compound & space group & case & functional & result & expt. \\
\hline
InSiSe & R$\bar{3}$m & - & r2SCAN & E$_{form}$ -0.41 eV/atom & - \\
PtPdMgBaO$_{6}$ & P$\bar{3}$1m & - & r2SCAN & volume per atom 14.8 A^3/atom & - \\
PtPdOs$_{2}$Zr$_{2}$Hf$_{2}$Sb$_{4}$ & R3m & - & r2SCAN & calculated band-gap energy 1.30 eV & - \\
Ge2TeSe & R3m & - & HSE06 & total magnetic moment per atom 0.00 μB per atom & - \\
rocksalt MgS & Fm$\bar{3}$m & - & HSE06 & calculated min. direct gap 4.82 eV & - \\
aluminum vanadium oxide (AlVO$_{4}$) & P2/c & - & r2SCAN & r2SCAN electronic dielectric constant 6.27 & - \\
GaSr$_{2}$BaO$_{4}$F & I4/mcm & - & HSE06 & calculated band-gap energy 5.73 eV & - \\
yttrium tin silicide (YSnSi) & Cmcm & spin-orbit: if heavy & the Boltzmann equation for a metal (on r²SCAN's electron-phonon coupling, with PBEsol's spin-orbit correction) & r2SCAN electron-phonon resistivity at room temperature, SOC-corrected where applicable 18.61 μΩ-cm; smallest principal value of the phonon-limited resistivity tensor at room temperature 11.34 μΩ-cm; electrical resistivity anisotropy ratio (max/min) 4.98; r2SCAN electron mean free path at room temperature, including any spin-orbit correction 8.6 nm; electron Drude lifetime τ$_{D}$ at room temperature from r2SCAN, with spin–orbit correction if any 9.9 fs; electrical resistivity of a square nanowire 8 nm wide at room temperature (r2SCAN, with any SOC correction) 21.3 μΩ-cm & - \\
tungsten oxide (WO$_{2}$) & R3m & - & r²SCAN+rVV10 & volume per atom 11.3 A^3/atom & WO2 (P21/c): volume = 11.09 Å³/atom (diffraction) \\
potassium yttrium scandium oxide (K$_{2}$YScO$_{4}$) & R$\bar{3}$m & - & r2SCAN & density 3.86 g/cm³; energy relative to competing phases 33 meV atom⁻¹; cohesive energy per atom 5.63 eV/atom & - \\
Ni$_{5}$O$_{4}$S & P6$_{3}$/mmc & - & r2SCAN & bulk modulus B$_{0}$ 186 GPa & - \\
lithium gallium silicide (LiGa$_{6}$Si) & Cmce & (131) surface & r²SCAN+rVV10 & surface energy per unit area 1.03 J m⁻² & - \\
indium aluminum antimonide (In$_{2}$Al$_{3}$Sb$_{5}$) & C222$_{1}$ & - & r²SCAN+rVV10 & E$_{form}$ -0.22 eV/atom & - \\
cadmium gallium tin phosphide (CdGa$_{3}$SnP$_{5}$) & P1 & (10$\bar{1}$) surface & r²SCAN+rVV10 & surface energy per unit area 1.07 J m⁻² & - \\
lithium copper zinc silicide (Li$_{4}$CuZnSi$_{2}$) & P$\bar{4}$m2 & - & PBEsol & E$_{form}$ -0.31 eV/atom & - \\
c-BAs & - & carriers: both & a thermal average over PBEsol's bands (fitted to HSE06's, with spin-orbit coupling) & n-type conductivity effective mass from HSE06 bands 0.293 mₑ; hole conductivity effective mass (HSE06 bands) 0.347 mₑ & - \\